Calculated properties

We ran DD-RSH-CAM on tetragonal Sc₃InN₄ in I4/mmm, no. 139 (pressurized to 3 GPa) and found that its computed bandgap energy is 1.68 eV.
When cubic YCo₄Ga in F4̄3m, no. 216 (uniaxial [001] strain of -2%) is calculated with DFT-PBEsol, the computed bandgap energy is 0.00 eV.
When MgZn3O4 in P3m1 (+0.75% uniaxial strain along [0001]) is calculated with LDA+U, the computed bandgap energy is 1.95 eV. When Mg0.25Zn0.75O (alloy, wurtzite, P63mc) is measured, the band gap is 3.8 eV (film, 300 K, optical absorption).
We ran DFT-HSE06 on MgBiO3 in R3 and found that its computed bandgap energy is 1.98 eV.
When rhombohedral Pb₂CdSnTe₄ in R3m, no. 160 is calculated with PBE0+SOC, the computed bandgap energy is 0.76 eV.
We ran PBEsol+DMFT on orthorhombic Hf₂CrN in Immm, no. 71 and found that its computed bandgap energy is 0.00 eV.
We ran DFT-r2SCAN on AlGa3As2Sb2 in C2 and found that its computed bandgap energy is 0.94 eV.
When tetragonal MgZrZn in P4/nmm, no. 129 ((001) biaxial strain, ε∥ = +3.6%, ε⊥ = 0) is calculated with HSE12s, the computed bandgap energy is 0.00 eV.
We ran DFT-HSE06 on orthorhombic CaZnO₂ in Cmcm, no. 63 and found that its computed bandgap energy is 3.92 eV.
When rhombohedral nickel monotelluride (NiTe) in R3̄m, no. 166 (uniaxial [11̄00] strain of +2%) is calculated with r2SCAN-L, the computed bandgap energy is 0.00 eV.
We ran GLLB-SC on cubic CaZrCl₆ in Fm3̄m, no. 225 and found that its computed bandgap energy is 5.88 eV.
When rhombohedral Ga₅N₂As₂Sb in R3m, no. 160 ((0001) biaxial strain, ε∥ = +2%, ε⊥ = 0) is calculated with HSE12s, the computed bandgap energy is 0.00 eV.
We ran DFT-r2SCAN on orthorhombic IrNiGeSi in Pmn2₁, no. 31 and found that its computed bandgap energy is 0.00 eV.
When Sc2GeS4 in R-3m is calculated with SOGGA11, the computed bandgap energy is 0.00 eV.
When tetragonal Sc₂GaN₃ in I4/mmm, no. 139 (-1% (001) biaxial strain) is calculated with DFT-HSE06, the computed bandgap energy is 1.49 eV.
We ran GW (G0W0 from PBE) on VCr in Pm-3m and found that its computed bandgap energy is 0.00 eV.
We ran DSH on trigonal InAlPAs in P3m1, no. 156 (uniaxial [11̄00] strain of -1.5%) and found that its computed bandgap energy is 2.08 eV.
We ran WC on cubic Sc₂ZnAl in Fm3̄m, no. 225 and found that its computed bandgap energy is 0.00 eV.
When monoclinic Sn₂SO₂ in Cm, no. 8 is calculated with evGW0@r2SCAN, the computed bandgap energy is 2.60 eV.
When tetragonal Mg₄PdSn in I422, no. 97 (at the lattice parameters of Mg₄PdAl) is calculated with revTPSS, the computed bandgap energy is 0.00 eV.
When GaBP2 in R3m (+3% uniaxial strain along [1-100], other dimensions held) is calculated with OFR2, the computed bandgap energy is 0.54 eV.
When cubic NO2 in Im-3 is calculated with B3LYP, the computed bandgap energy is 4.74 eV.
We ran DFT-HSE06 on rhombohedral GeAs₂Te₄ in R3̄m, no. 166 ([11̄00] axis strained by -3.6%, remaining dimensions unchanged) and found that its computed bandgap energy is 0.32 eV.
We ran CAM-B3LYP on orthorhombic CaAuP in Cmcm, no. 63 and found that its computed bandgap energy is 1.94 eV.
We ran DFT-HSE06 on tetragonal magnesium monosulfide (MgS) in P4₂/mnm, no. 136 ((110) biaxial strain, ε∥ = +2%, ε⊥ = 0) and found that its computed bandgap energy is 4.23 eV.
When tetragonal K₂MgBr₂I₂ in I4/mmm, no. 139 is calculated with DFT-HSE06, the computed bandgap energy is 4.24 eV.
We ran TPSSh on tetragonal BeAg₂TiS₄ in I4̄2m, no. 121 (uniaxial [100] strain of -2%) and found that its computed bandgap energy is 1.67 eV.
When cubic Fe₂CoSn in F4̄3m, no. 216 is calculated with DFT-HSE06, the computed bandgap energy is 0.00 eV.
When hexagonal Nb₂ZnC in P6₃/mmc, no. 194 (+2% (101̄0) biaxial strain) is calculated with r2SCAN+rVV10, the computed bandgap energy is 0.00 eV.
When tetragonal TaNi₆Sn in P4/mmm, no. 123 (at the lattice parameters of TaPt₆Sn) is calculated with DFT (LDA), the computed bandgap energy is 0.00 eV.
When orthorhombic AlB₂As₂Sb in Imm2, no. 44 is calculated with DFT (LDA), the computed bandgap energy is 0.00 eV.
We ran HSE12s on RbNaLiAs in R3m and found that its computed bandgap energy is 0.44 eV.